{"formula": "InBP2", "sg": "P3m1", "xc": "WC", "calculated energy band gap [eV]": 0.00}
{"formula": "(0001)-oriented D019 yttrium trialuminide surface", "sg": "P6₃/mmc", "case": "film thickness 4.6 Å", "xc": "PBE", "calculated energy band gap [eV]": 0.00}
{"formula": "(110)-oriented chalcopyrite silver gallium diselenide surface", "sg": "I4̄2d", "case": "film thickness 6.3 Å", "xc": "HSE06@PBE", "calculated energy band gap [eV]": 2.45, "expt.": "bulk AgGaSe2 (chalcopyrite, I-42d): band gap = 1.8 eV (298 K, direct)"}
{"formula": "(010)-oriented orthorhombic PtPdSi₂ surface", "sg": "Pmc2₁", "case": "film thickness 6.0 Å", "xc": "r2SCAN+SOC", "calculated energy band gap [eV]": 0.00}
{"formula": "indium", "case": "(111)-cut slab, roughly 9 Å in thickness, outermost In sites occupied by Sn", "xc": "PBE", "calculated energy band gap [eV]": 0.00}
{"formula": "In2O3", "sg": "Pbcn", "xc": "r2SCAN+D3(BJ)-ATM", "calculated energy band gap [eV]": 1.62, "expt.": "In2O3 (Ia-3): band gap = 2.72 eV (single crystal, indirect, optical absorption)"}
{"formula": "rhombohedral bismuth(III) telluride", "sg": "R3̄m", "case": "atomically thin sheet, 1-layer", "xc": "LDA", "calculated energy band gap [eV]": 0.96, "expt.": "Bi2Te3 (rhombohedral tetradymite, R-3m): band gap = 0.14 eV (film, 10 layers, 300 K, ARPES)"}
{"formula": "rhombohedral ordered In₀.₅Ga₀.₅Se", "sg": "R3m", "case": "atomically thin sheet, 4L", "xc": "LDA", "calculated energy band gap [eV]": 0.43}
{"formula": "hexagonal NbSeTe", "sg": "P6₃mc", "xc": "PBE", "calculated energy band gap [eV]": 0.00}
{"formula": "cubic calcium sulphate", "sg": "F4̄3m", "xc": "WC", "calculated energy band gap [eV]": 5.20}
{"formula": "(010)-oriented monoclinic ordered Ga₀.₅Al₀.₅N surface", "sg": "Cm", "case": "film thickness 4.7 Å", "xc": "HSE06@PBE", "calculated energy band gap [eV]": 2.89}
{"formula": "P-gold monobromide", "case": "atomically thin sheet, 3L", "xc": "HSE06", "calculated energy band gap [eV]": 2.61}
{"formula": "GeSc2SeTe3", "sg": "Imm2", "case": "(010) surface, 8.7 Å film", "xc": "HSE06", "calculated energy band gap [eV]": 0.92}
{"formula": "monoclinic Li₄Mn₃FeAs₄O₁₆", "sg": "Pm", "xc": "HSE06", "remark": "not the ground state", "calculated energy band gap [eV]": 2.49}
{"formula": "(001)-oriented monoclinic Ni₃Sn₂Sb₂ surface", "sg": "C2/m", "case": "film thickness 15.6 Å", "xc": "PBE", "calculated energy band gap [eV]": 0.00}
{"formula": "orthorhombic titania", "sg": "Pnma", "xc": "PBEsol", "calculated energy band gap [eV]": 3.13, "expt.": "TiO2 (phase not stated): band gap = 2.9 eV"}